Computed values

r2SCAN meta-GGA run on ZrWSe₄ [Pc, No. 7] finished: volume = 22 Å³/atom
AM05 run on orthorhombic RuB₂, +1% [001] uniaxial strain finished: density of states within about 0.2 eV of the Fermi level = 0.217 states/eV per atom
DFT (PBE) run on LaBiFe₂O₆ [R3, No. 146] finished: energy of formation = -1.8 eV/atom
DFT (PBEsol) run on Ba₂ZrPbO₆ [Fm-3m, No. 225], (111) biaxial strain, ε = +1.5% finished: energy relative to the unstrained cell = 4.969 meV/atom, mean in-plane stress, positive in tension = 3.708 GPa
HSE06@PBE run on AlBNP [P3m1, No. 156], under biaxial strain of +2% in the (0001) plane, other dimensions fixed finished: computed band gap = 2.0 eV
DFT (PBEsol) run on GeHfO4 [P21/m], +1.5% uniaxial strain along [100] (remark: doubtful: the cell may not be fully relaxed) finished: computed band gap = 4.0 eV
HSE06 hybrid DFT run on In₅P₃As₂ [Cm, No. 8], -1.5% [001] uniaxial strain finished: computed band gap = 0.9 eV; vs experiment: In5P3As2 (alloy, F-43m): band gap 0.93 eV (film, 4 K, photoluminescence)
PET-MAD-S 1.6 (machine-learned potential) run on ScInN₂ [C2/m, No. 12], [100], [010] shear strain component = +2.25% finished: energy relative to the unstrained cell = 1.795 meV/atom, shear stress = 2.206 GPa
SevenNet-0 (machine-learned potential) run on ZrMoN₂ [P-6m2, No. 187] finished: volume = 11 Å³/atom
r2SCAN meta-GGA run on TiNbSiGe [Pmm2, No. 25] finished: computed band gap = 0.0 eV
r2SCAN meta-GGA run on La₃FeAl₂O₉ [P4/mmm, No. 123] (remark: doubtful: it includes the strain energy of another functional's geometry) finished: energy of formation = -3.3 eV/atom
DFT-LDA run on TiW₂NbC₄ [Pmm2, No. 25] finished: density of states within about 0.2 eV of the Fermi level = 0.637 states/eV per atom
DFT-LDA run on Hf₃V₂Te₁₀ [P-3m1, No. 164] finished: net moment = 0.1 μB/atom
r2SCAN meta-GGA run on fcc Fe [Fm-3m] (remark: not the ground state) finished: density of states within about 0.2 eV of the Fermi level = 0.664 states/eV per atom, mean Fermi velocity = 4.962 10⁵ m/s, spin polarisation near the Fermi level = -65.02 %, largest spin moment on one atom = 2.846 μB; vs experiment: ordered moment 0.7 μB (γ, for Fe, neutron diffraction)
PBEsol+U run on Na₂ReMoO₆ [R-3, No. 148] finished: density of states within about 0.2 eV of the Fermi level = 0.277 states/eV per atom
WC run on NbP [P63mc] finished: mean Fermi velocity = 2.562 10⁵ m/s